{"compound": "manganese silicide Mn4Si7", "space_group": "P-4c2, tetragonal", "system": "-1.6% uniaxial deformation along [001]", "lab value": "unstrained Mn4Si7 (P-4c2): a = 5.525, c = 17.463 Å (diffraction); unstrained Mn4Si7 (tetragonal Mn4Si7 type, P-4c2): density = 5.186 g/cm³", "method": "r2SCAN", "unit cell dimension a [angstrom]": 5.474, "lattice constant c [angstrom]": 16.87, "crystal density [g/cm^3]": 5.470, "average distance from each atom to its closest neighbor [angstrom]": 2.287, "minimum first-shell distance around Si [angstrom]": 2.274, "first-shell Si bond distance (max.) [angstrom]": 2.880}
{"compound": "yttrium gold zinc germanide YAuZn2Ge", "space_group": "I4mm, tetragonal", "method": "r2SCAN", "ΔE_f [eV atom⁻¹]": -0.60}
{"compound": "Ca2TiO3F2", "space_group": "P4/nmm, tetragonal", "method": "vdW-DF-C09", "remark": "doubtful: it includes the strain energy of another functional's geometry", "ΔE_f [eV atom⁻¹]": -3.71}
{"compound": "silver vanadium oxide Ag3VO4", "space_group": "P-43m, cubic", "method": "AM05", "calculated band gap E_g [eV]": 0.28}
{"compound": "alpha-quartz SiO2", "space_group": "P3121, trigonal", "lab value": "SiO2 (P42/mnm): optical gap = 8.75 eV (single crystal, 290 K, optical absorption threshold)", "method": "rSCAN", "calculated minimum direct band gap [eV]": 6.629}
{"compound": "Zr2MnIr2CuAl2", "space_group": "P-4m2, tetragonal", "method": "r²SCAN-L", "density of states N(E) averaged over approximately E_F ± 0.2 eV [states/eV per atom]": 0.424}
{"compound": "Au5Cu3 intermetallic", "space_group": "I4mm, tetragonal", "system": "pressure: 8 GPa", "method": "r²SCAN+SOC", "density of states N(E) averaged over approximately E_F ± 0.2 eV [states/eV per atom]": 0.265}
{"compound": "Li4OBr2", "space_group": "I4/mmm, tetragonal", "system": "+1% isotropic strain within the (110) plane", "method": "PBEsol", "energy difference ΔE with respect to the unstrained lattice [meV atom⁻¹]": 0.649, "mean in-plane normal stress in the tension-positive convention [GPa]": 0.724}
{"compound": "C6H12N2S4", "space_group": "P-1", "method": "rVV10", "volume [Å³/atom]": 10.5}
{"compound": "Nb6ZnBi2 intermetallic", "space_group": "P-62m, hexagonal", "system": "at the lattice parameters of Zr6ZnBi2", "method": "PET-MAD-S 1.6 (machine-learned potential)", "elastic stiffness constant C44 [GPa]": 33.61, "Hill-averaged Poisson ratio": 0.316, "longitudinal sound speed in the polycrystalline material [km/s]": 3.181, "shear sound speed (polycrystalline) [km/s]": 1.649, "θ_D from elastic constants [K]": 193.6}
{"compound": "Sb4N6O", "space_group": "Pnnm, orthorhombic", "method": "TASK", "calculated minimum direct band gap [eV]": 2.217}
{"compound": "lithium cadmium indium selenide LiCdInSe3", "space_group": "Cm, monoclinic", "system": "(010)-plane biaxial strain: +3%, cell clamped out of plane", "method": "PBEsol", "m_e* [m0]": 0.14}